Simulation summary

| formula | space group | theory | result | measured |
|---|---|---|---|---|
| CaBi2 | Cmmm | r2SCAN | volume 31.3 A^3/atom | CaBi2 (Cmcm): volume 30.82 Å³/atom (diffraction) |
| CMgN<sub>2</sub> | R-3m, #166 | r2SCAN+rVV10 | static dielectric constant ε<sub>0</sub> 7.9 | - |